DFT results

Compound	Space group	System	Theory	Result	experimental value
monoclinic Os<sub>2</sub>MnO<sub>6</sub>(10-1)	C2/m	-	r²SCAN	work function 5.21 eV	-
orthorhombic VCuO<sub>4</sub>	Imma	spin-restricted	r2SCAN+U	formation energy -1.57 eV/atom	-
Ca7LaCo8N8	P-4m2	-	r²SCAN	net magnetic moment 0.00 μB/atom	-
orthorhombic MoMn<sub>2</sub>MgO<sub>6</sub>	Pna2<sub>1</sub>	-	r2SCAN+U	formation energy -2.23 eV/atom	-
tetragonal silver gallium oxide (AgGaO<sub>2</sub>)	I-42d	-	r²SCAN	volume 13.5 Å³/atom	AgGaO2 (Pna21): volume 13.59 Å³/atom (293 K, diffraction)
AlSi3	P63/mmc	-	r²SCAN	formation energy 0.20 eV/atom	-
tetragonal AgRuV<sub>2</sub>	P4/mmm	-	r²SCAN	density 8.86 g/cm³; energy above competing phases 131 meV/atom; cohesive energy 4.78 eV/atom; states at Fermi level 0.64 per eV per atom	-
Zr2O3(NO3)2	C2/m	-	r2SCAN+rVV10	formation energy -1.80 eV/atom	-
rhombohedral WInO	R-3m	-	r²SCAN	net magnetic moment 0.00 μB/atom	-
orthorhombic Ca2Si	Pnma	-	diffusion Monte Carlo on cohesion (with LDA's fixed nodes)	cohesive energy by diffusion Monte Carlo 3.27 eV per atom	-
LiMn2Ga	F-43m	-	r²SCAN	density 5.55 g/cm³; energy above competing phases -7 meV/atom; cohesive energy 2.93 eV/atom; states at Fermi level 0.39 per eV per atom	-
tetragonal Zn<sub>4</sub>Mn<sub>4</sub>Ba<sub>3</sub>As<sub>4</sub>Te<sub>5</sub>	P-4m2	-	r2SCAN+rVV10	shear modulus 26 GPa; Young's modulus 67 GPa	-